First-principles data

| Compound | Symmetry | Case | observed | Theory | Remark | Result |
|---|---|---|---|---|---|---|
| monoclinic Y3HfO6 | P21/m, #11 | - | - | DFT (PBEsol) | - | formation energy -3.39 eV per atom |
| orthorhombic CoNiSi | Pnma, #62 | no spin | - | DFT (r2SCAN) | - | D_calc 7.73 g/cm3; cohesive energy per atom 5.06 eV per atom; DOS at the Fermi level 0.781 per eV per atom |
| tetragonal copper magnesium tin selenide(102) surface | I-42m, #121 | - | - | DFT (r2SCAN) | - | r2SCAN-calculated energy of nondissociative adsorption of H2 -0.10 eV |
| tetragonal Nb2OsB2(212) surface | P4/mnc, #128 | - | - | DFT (r2SCAN) | - | surface energy σ 2.89 J/m² |
| tetragonal RaCaTi2O6 | P4/mmm, #123 | - | - | hybrid DFT (HSE06) | - | calculated VBM–CBM gap 3.31 eV |
| PbCl2-type zirconium diantimonide(102) surface | - | - | - | DFT (r2SCAN) | - | surface energy σ 0.89 J/m² |
| orthorhombic Ra5Nb5O17 | Immm, #71 | - | - | DFT (r2SCAN) | - | D_calc 7.67 g/cm3; energy relative to competing phases 23 meV atom⁻¹; cohesive energy per atom 6.32 eV per atom; DOS at the Fermi level 0.10 per eV per atom |
| cubic nickel diphosphide(111) surface | - | no spin | - | DFT (r2SCAN) | - | E_vac − E_F 5.10 eV |
| Hf3SnO8 | P2 | (111) surface | - | DFT (r2SCAN) | - | surface energy σ 1.46 J/m² |
| rhombohedral Ca4PtO6 | R-3c, #167 | - | - | DFT (r2SCAN) | - | D_calc 5.34 g/cm3; energy relative to competing phases 5 meV atom⁻¹; cohesive energy per atom 5.40 eV per atom |
| Ti2Co11 | R-3m | - | - | DFT (r2SCAN) | - | modulus of rigidity (G) 69 GPa; E-modulus 184 GPa |
| tetragonal ZrOTe | P4/nmm, #129 | - | - | DFT (r2SCAN) | - | formation energy -2.38 eV per atom |
| cubic PbGe26Te27 | Fm-3m, #225 | - | - | HSEsol | - | mean atomic volume 25.9 A^3/atom |
| kesterite-type CZGS | - | - | - | DFT (r2SCAN) | - | mean atomic volume 18.5 A^3/atom |
| cubic MgTaPt6 | Fm-3m, #225 | - | - | DFT (r2SCAN) | - | mean atomic volume 15.3 A^3/atom |
| triclinic SrFe2(P2O7)2 | P-1, #2 | - | volume = 12.15 Å³/atom (298 K, diffraction) | r²SCAN+U+rVV10 | - | mean atomic volume 12.1 A^3/atom |
| Ag16CuCd8Si7O32 | P1 | - | - | DFT (r2SCAN) | - | bulk modulus B_0 75 GPa |
| triclinic Ba2Ti11O24 | P1, #1 | neutral vacant O site, O-rich | - | DFT (r2SCAN) | - | E_f 4.74 eV |
| monoclinic Sr2Hf3O8(31-1) surface | C2/m, #12 | - | - | r²SCAN+rVV10 | - | surface energy σ 1.05 J/m² |
| cubic CuSc16Ge7Se32 | P-43m, #215 | - | - | HSEsol | - | calculated VBM–CBM gap 0.00 eV |
| Ba2Mg(BO3)2 | R-3m | - | - | hybrid DFT (HSE06) | - | calculated smallest direct gap 6.61 eV; calculated SOC-corrected band gap 6.61 eV |
| rhombohedral LaZn8Ti7F48(01-12) surface | R-3, #148 | - | - | DFT (r2SCAN) | - | surface energy σ 0.30 J/m² |
| LiNbO3-type zinc metastannate | R3c, #161 | - | - | r²SCAN+rVV10 | - | average electron effective mass 0.23 m_e |
| rhombohedral Ti2Cr2C3 | R-3m, #166 | - | - | DFT (PBEsol) | the magnetic order is undecided | largest atom-resolved magnetic moment 0.54 Bohr magnetons; J_s 0.00 T; magnitude of the spin polarization at the Fermi level 0.00 %; FM stabilisation energy against the most favourable competing order -1 meV per magnetic atom |